At the AK13 level, ordered GaP0.6As0.4 (space group Cm) (P = 2 GPa) shows a calculated minimum direct band gap of 2.441 eV. When GaP0.6As0.4 (alloy, F-43m) is measured, the smallest direct gap is 2.16 eV (polycrystal, 1e+17 carriers per cm³, 300 K, electroreflectance).
According to DFT (PBEsol), ordered MoSi0.75Ge0.25 (space group C2/m) (remark: doubtful: it relaxed to a cell whose proportions differ from the given one's by over 8%) has an atomic volume of 15 Å^3/atom.
At the r2SCAN meta-GGA level, Lu2GeMoO8 (space group I-4) shows a formation energy from the elements of -2.9 eV/atom.
At the r2SCAN meta-GGA level, CaInAlTe4 (space group P4/nbm) shows an atomic volume of 34 Å^3/atom.
At the HSE06 hybrid DFT level, PtAu3 (space group Pmmm) shows a N(E) within ~0.2 eV of EF of 0.266 states/eV per atom and an average band velocity magnitude at EF of 10.44 10⁵ m/s.
According to HSE03, Ti4RuCu (space group P4/mmm) (remark: without LO-TO splitting) has a highest phonon wavenumber at q = 0 (without LO–TO splitting) of 340 cm^-1.
According to r2SCAN meta-GGA, CaBiPO6 (space group P312) (remark: without LO-TO splitting) has a highest phonon wavenumber at q = 0 (without LO–TO splitting) of 718 cm^-1.
According to r2SCAN meta-GGA, α-Zr2N2S (-0.8% axial strain in the [0001] direction) has an atomic volume of 15 Å^3/atom. When unstrained Zr2N2S (P-3m1) is measured, the volume is 14.43 Å³/atom (diffraction).
At the r2SCAN+rVV10 level, KRbI2O6 (space group Pm) shows a formation energy from the elements of -1.1 eV/atom.
At the r2SCAN meta-GGA level, PtGe2 (space group Pnnm) (-1% biaxial strain in the (001) plane) shows a N(E) within ~0.2 eV of EF of 0.392 states/eV per atom, an energy relative to the unstrained structure of 2.421 meV/atom and an average in-plane stress (tensile positive) of -1.781 GPa.
At the r2SCAN meta-GGA level, MgHf2C (space group P63/mmc) shows an atomic volume of 18 Å^3/atom.
According to DFT (PBEsol), Ta4CoSi (space group I422) has a lowest Γ-point phonon frequency excluding acoustic modes (imaginary reported as negative) of 90.68 cm^-1, a basal-plane ρe-ph at room temperature of 70.37 μΩ·cm, a c-axis ρe-ph at room temperature of 71.54 μΩ·cm, a λ of 0.589 and an electron mean free path at room temperature of 2.142 nm. Measurements on Ta4CoSi (P4/mcc) find an electron–phonon coupling constant of 0.51 (polycrystal, by McMillan's formula, inverted McMillan equation from Tc and calorimetric Debye temperature).